Simulation summary

Compound, Symmetry, Case, Functional, Remark, Result, observed
Ag1 F2, P42/mnm, -, revPBE, -, calculated band gap Eg 0.00 eV, "Ag1 F2 (alpha-Ag1 F2, Pbca): band gap = 2.2 eV (ceramic, spectroscopic ellipsometry)"
Si4 Ti1 W1 Zr2, Pm, -, SevenNet-l3i5 (machine-learned potential), -, Voigt–Reuss–Hill shear modulus 67.02 GPa; E_Hill 176.5 GPa; VRH Poisson's ratio 0.317; longitudinal acoustic velocity (polycrystalline average) 6.064 km s⁻¹; polycrystalline transverse sound velocity 3.139 km s⁻¹; elastic Debye temperature θD 414.6 K, -
Ge1 O8 Si3, P-4, under biaxial strain of +1.5% in the (001) plane, PBEsol, -, elastic strain energy 0.878 meV per atom; direction-averaged in-plane stress σip (positive for tension) 0.619 GPa, -
Ge1 N4 Si2, Pm, "+1.6% strain along [001], no Poisson relaxation", GFN1-xTB (tight binding), -, directional harmonic mean hole mass ⟨1/mh*⟩⁻¹ 2.027 m0; elastic strain energy 2.556 meV per atom; uniaxial normal stress (compression negative) 4.311 GPa, -
Co1 Mn1 Mo1 Sc1, P4mm, -, PBEsol, -, calculated density 7.643 g/cm^3; average nearest-neighbor distance ⟨dNN⟩ 2.562 Å; a 2.991 Å; c lattice constant 6.185 Å; average nearest-neighbor distance at the 8-coordinate Mo site 2.537 Å, -
Li2SrNb2Se7, I4/mmm, -, PBEsol, -, DOS near EF (about ±0.4 eV) 0.359 states/eV per atom, -
Cu1 In1 Sn1, P3m1, -, PBE, -, DOS near EF (about ±0.2 eV) 0.358 states/eV per atom; average Fermi velocity 10.60 10⁵ m/s, -
Ge1 O8 Si2 Zr1, C2/m, under biaxial strain of +2.4% in the (001) plane, r²SCAN, -, atomic volume 9.6 Å^3/atom, -
N2 Nb1 Zr1, P4/mmm, -, PBEsol, -, DOS near EF (about ±0.2 eV) 0.453 states/eV per atom, -
Ga1 In1 P2, P3m1, under biaxial strain of -1.2% in the (0001) plane, PBEsol, -, softest optical mode frequency at q = 0 (negative if unstable) 59.69 1/cm, -
AgFeNiAl, F-43m, -, PBEsol, -, average Fermi velocity 3.512 10⁵ m/s; max. atomic spin moment ms 2.764 μB, -
Bi2 Br1 I1, Cm, under +1.5% shear between [100] and [010], PBE+D3, -, electron effective mass 0.27 m0, -
Ni, -, NSP calculation, PBE, -, relative energy E_rel (FM-initialized state taken as zero) 56.35 meV per Ni atom, -
As1 Li1 O3, R-3c, -, RPBE, -, electron effective mass 0.44 m0, -
Co4 Cr1 Ti1, F-43m, under biaxial strain of -0.75% in the (001) plane, PBE, -, atomic volume 12.0 Å^3/atom, -
Al1 C2 Nb3, P63/mmc, under biaxial strain of -2% in the (0001) plane, r²SCAN, -, atomic volume 13.1 Å^3/atom, -
Cd1 S1, P63mc, at the lattice parameters of CdSe, r²SCAN, without LO-TO splitting, highest-frequency Γ mode without LO–TO splitting 246 1/cm, "Cd1 S1 (F-43m): highest zone-centre phonon = 246 cm⁻¹ (film, 4.1 nm, 100 K, in situ resonant Raman)"
C14 TiMn2, -, under biaxial strain of +2% in the (0001) plane, PBE, -, DOS near EF (about ±0.4 eV) 1.327 states/eV per atom, -
H2CoO2, P-3m1, -0.8% biaxial strain in the (0001) plane, optB88-vdW, -, atomic volume 7.7 Å^3/atom, -
T-La2CuO4, I4/mmm, -, PW91, -, DOS near EF (about ±0.2 eV) 0.157 states/eV per atom, -
In8 S1 Se1 Te6, Cmm2, +3% axial strain in the [010] direction, PBE, -, atomic volume 33.2 Å^3/atom, -
Cd1 Pb1 Se1 Te1, R3m, -, rVV10, -, elastic tensor component C33 27.92 GPa; elastic tensor component C44 1.39 GPa, -
Hf3NbC2N2, Cm, -, PBE, -, formation energy from the elements -1.30 eV per atom, -
rock-salt PbTe, -, -, HSE06@PBE, -, calculated lowest direct bandgap 0.996 eV, "smallest direct gap = 0.32 eV (rocksalt, 300 K)"
Si5C4Ge, R3m, -, PET-OMat-S (machine-learned potential), -, elastic tensor component C11 318.4 GPa; elastic tensor component C12 87.68 GPa; elastic tensor component C13 15.91 GPa; elastic tensor component C33 123.3 GPa; elastic tensor component C44 -63.10 GPa, -
Ge3 Si1 Sn4, Pm, -, PBE, -, atomic volume 29.9 Å^3/atom, -
C1 Ge4 Sn1, P3m1, -, PBE, -, elastic tensor component C33 135.0 GPa; elastic tensor component C44 32.72 GPa; VRH Poisson's ratio 0.260; HV (empirical estimate) 4.893 GPa; longitudinal acoustic velocity (polycrystalline average) 4.397 km s⁻¹; polycrystalline transverse sound velocity 2.505 km s⁻¹, -
GeSb2Se2Te2, R3m, +1.6% biaxial strain in the (0001) plane, rev-vdW-DF2, -, atomic volume 28.9 Å^3/atom, -
In2GaAlSb4, I-4, -, PBEsol, -, formation energy from the elements -0.10 eV per atom, -
Al1 Ga2 P3, Cc, -, PBE+D3, doubtful: it includes the strain energy of another functional's geometry, formation energy from the elements -0.50 eV per atom, -
Mo7 N8 W1, P-6m2, -2% axial strain in the [1-100] direction, PBEsol, -, mean ε_trans 0.486 %, -
BaCr2Mo2O11, R-3m, -, r²SCAN, -, magnetization M 0.00 Bohr magnetons per atom, -